Simulation summary

PBE0@PBE gives Ge₃Si [No. 160] (-2.25% biaxial strain in the (0001) plane, other dimensions held) a calculated smallest direct gap of 1.949 eV.

Measurements on Nb2O5 (orthorhombic T-phase, Pbam) find a band gap of 3.42 eV (powder, UV-vis spectroscopy). revTPSS gives niobia (Nb₂O₅) [No. 59] a calculated smallest direct gap of 3.211 eV.